Calculated properties

When the hexagonal ReB2 (10-10) surface [P6_3/mmc, #194] (5.0-Å-thick slab) is calculated with r2SCAN+D3(BJ)-ATM, the work function is 4.6 eV.
When Cd substituting for Al (site 1 of 2) in Al2TaNbO8 [Cm] (1 in 6) is calculated with HSE06+D3(BJ), the computed widest gap near the Fermi level is 3.684 eV, the computed gap between filled and empty levels is 1.276 eV, the net spin moment of the cell is 1 μB and the largest spin moment on one atom is 0.435 μB.
We ran r2SCAN+rVV10 on the rock-salt MgS (0 0 1) surface (13.1-Å-thick slab) and found that its electron affinity is 2.5 eV.
When monoclinic AlScO3 [C2/m, #12] is calculated with PBEsol, the formation energy is -3.3 eV per atom.
We ran LAK on the rhombohedral HgCdS2 (11-20) surface [R3m, #160] (8.3-Å-thick slab) and found that its ionization potential is 6.1 eV.
We ran optB86b-vdW on monoclinic SnMgO2 [Pm, #6] and found that its computed widest gap near the Fermi level is 1.954 eV and its computed gap between filled and empty levels is 1.954 eV.
When tetragonal KCsCl2 [P4/mmm, #123] is calculated with PBE, the mean electronic relative permittivity is 2.327, the long-wavelength refractive index (mean over directions) is 1.525 and the birefringence (extraordinary less ordinary index) is -0.003.
We ran r2SCAN on the (001) surface of GaAl2 [Immm] (17.4 Å film) (remark: doubtful: it includes the strain energy of another functional's geometry) and found that its surface energy is 1.0 J/m².
When an isolated sheet of monoclinic MoWSe4 [Cm, #8] (1-layer slab) is calculated with LDA, the electron affinity is 4.0 eV.
We ran r2SCAN on monoclinic W2V4RuTiO20 [Pm, #6] and found that its mean distance from Ru to its 4 nearest neighbours is 1.801 Å and its mean distance from Ti to its 4 nearest neighbours is 1.807 Å.
When Ta substituting for W in WIrO4 [Cmmm] (1 in 4) is calculated with PBE, the lattice constant a is 6.609 Å, the lattice constant b is 6.760 Å, the lattice constant c is 3.063 Å, the mean distance from the doped site to its 6 nearest neighbours is 2.017 Å and the change in volume per atom is 0.600 %.
Experiment gives SiO2 (P41212) a volume of 14.27 Å³/atom (296 K, diffraction). We ran Tersoff (force field) on alpha-cristobalite SiO2 and found that its volume is 15 Å³ per atom.
We ran r2SCAN on orthorhombic Al2In4B2Sb7As [Amm2, #38] and found that its mean distance from As to its nearest neighbour is 2.476 Å.
When trigonal MoW2Nb3 [P3m1, #156] is calculated with PBE, the volume is 17 Å³ per atom.
When neutral Zr_{Hf} in tetragonal HfZr3O8 [P-4m2, #115] (48-atom simulation cell, with respect to the elemental phases) is calculated with MACE-MPA-0 (machine-learned potential), the formation energy is 0.6 eV.
We ran RPBE on trigonal Ti2HfN3 [P-3m1, #164] and found that its formation energy is -1.5 eV per atom.